Calculated properties

Q: What does LDA give for Li4BrCl3 [No. 221]?
A: The calculated electronic band gap is 6.29 eV.

Task: estimate the PET-OMat-S (machine-learned potential) result for cubic perovskite LiBaF3 ([001] axis strained uniaxially by +2%).
Answer: elastic strain energy 1.460 meV/atom and applied uniaxial stress (σ > 0 for tension) 1.757 GPa

Task: estimate the PBEsol result for half-Heusler LiAlSi ((110) plane strained biaxially by +2%, remaining dimensions unchanged) (remark: without LO-TO splitting).
Answer: top zone-centre optical mode 359 cm⁻¹

Q: What does PET-OMAD-S (machine-learned potential) give for zircon-type LuPO4 (at 6 GPa)?
A: The G_Hill is 79.48 GPa, the polycrystalline Young's modulus (Hill) is 209.6 GPa, the elastic stiffness coefficient c11 is 338.3 GPa, the elastic stiffness coefficient c12 is 113.5 GPa, the elastic stiffness coefficient c13 is 119.8 GPa and the elastic stiffness coefficient c33 is 352.6 GPa.
In experiments on LuPO4 (I41/amd) at ambient pressure, the shear modulus is 73.3 GPa (Hill average of elastic constants measured by Brillouin scattering), the Young's modulus is 192.1 GPa (Hill average of elastic constants measured by Brillouin scattering), the C11 is 320 GPa (Brillouin scattering), the C12 is 36 GPa (Brillouin scattering), the C13 is 115 GPa (Brillouin scattering) and the C33 is 382 GPa (Brillouin scattering).